r²SCAN gives HfSnSi4O12 (C2/c) an electronic permittivity of 2.88, a lowest optical vibration at Γ of 25 cm⁻¹ and a highest vibration at Γ, with the longitudinal shift of 1239 cm⁻¹.
r²SCAN gives a (10-14)-oriented rhombohedral La2NiMnO6 surface (R-3) a surface energy of 1.31 J/m².
r²SCAN+rVV10 gives CaTi4O9 (P4/n) a calculated band gap of 2.89 eV.
r²SCAN gives the barium strontium oxide BaSr3O4 (Cmmm) a lattice thermal conductivity in its best direction at 300 K by the Boltzmann equation in r2SCAN of 4.82 W/(m K).
r²SCAN predicts that the (0001) surface of Re2C (R3m) has a surface energy of 3.37 J/m².
Boltzmann equation in r²SCAN, with Cd's mass set to 24.3 gives Cd2SeS (Pna2_1) (temperature: 300, mass of: Cd, mass: 24.3) a share of the lattice thermal conductivity that is tunnelling between modes at 300 K by the Boltzmann equation in r2SCAN, with one element's mass changed of 2.45 %, a share of the heat-carrying phonons' scattering that is by four-phonon collisions at 300 K by the Boltzmann equation in r2SCAN, with one element's mass changed of 16.7 %, a free path beyond which half of the heat is carried at 300 K by the Boltzmann equation in r2SCAN, with one element's mass changed of 102.2 nm, a lattice thermal conductivity along a at 300 K by the Boltzmann equation in r2SCAN, with one element's mass changed of 5.85 W/(m K), a lattice thermal conductivity along b at 300 K by the Boltzmann equation in r2SCAN, with one element's mass changed of 5.76 W/(m K) and a lattice thermal conductivity along c at 300 K by the Boltzmann equation in r2SCAN, with one element's mass changed of 6.85 W/(m K).
AMSET (on r²SCAN's bands) gives the magnesium cadmium selenide Mg2CdSe3 (Cc) a mobility of electrons in the photodiode of 168.5 cm²/(V s) and a mobility of holes in the photodiode of 12.1 cm²/(V s).
Boltzmann equation in r²SCAN, with Cu's mass set to 107.9 predicts that CuZn2GaTe4 (I-42m) (temperature: 300, mass of: Cu, mass: 107.9) has a mean lattice thermal conductivity at 300 K by the Boltzmann equation in r2SCAN, with one element's mass changed of 8.83 W/(m K), a lattice thermal conductivity in its best direction at 300 K by the Boltzmann equation in r2SCAN, with one element's mass changed of 8.97 W/(m K), a lattice thermal conductivity in its worst direction at 300 K by the Boltzmann equation in r2SCAN, with one element's mass changed of 8.76 W/(m K), a ratio of the best direction's lattice thermal conductivity to the worst's at 300 K by the Boltzmann equation in r2SCAN, with one element's mass changed of 1.02, a mean lattice thermal conductivity with one isotope of each element at 300 K by the Boltzmann equation in r2SCAN, with one element's mass changed of 9.00 W/(m K) and a mean width of the phonons, as a share of their frequency, at 300 K by the Boltzmann equation in r2SCAN, with one element's mass changed of 1.15 %.
DD-RSH-CAM with spin-orbit coupling predicts that BiZn2VO6 (P-1) has a calculated band gap of 5.09 eV. When BiZn2VO6 (P-1) is measured, the band gap is 2.4 eV (powder, diffuse reflectance).
HSE predicts that the lanthanum indium oxide La3InO6 (Cmc2_1) has a calculated band gap of 4.28 eV.
r²SCAN+rVV10 with independent particles and HSE06's gap, at 589 nm gives the silver copper tantalum telluride Ag2CuTaTe4 (P-42m) a birefringence at 589 nm, if that lies below the direct gap of 0.264 and a refractive index at 589 nm, if that lies below the direct gap of 3.38.
HSE gives chalcopyrite MgSiP2 a calculated band gap of 2.00 eV. Experimentally, it has a band gap of 2.03 eV (chalcopyrite, 298 K, pseudodirect, E perpendicular to c, photoconductivity).
r²SCAN gives a (10-2)-oriented monoclinic double perovskite Sr2MnTeO6 surface a surface energy of 1.18 J/m².
r²SCAN predicts that the (10-11) surface of Lu-Co-Be compound LuCo3Be2 (P6/mmm) has a surface energy of 2.39 J/m².
Boltzmann equation in the hybrid HSE06 gives BaCu(AsO4)F (P212121) (temperature: 300) a mean width of the phonons, as a share of their frequency, at 300 K by the Boltzmann equation in HSE06 of 4.98 % and a share of the lattice thermal conductivity that is tunnelling between modes at 300 K by the Boltzmann equation in HSE06 of 41.44 %.
r²SCAN+D4 gives ZrGeTe4 (Cmc21) a lattice thermal conductivity in its best direction at 300 K by the Boltzmann equation in r2SCAN of 7.61 W/(m K).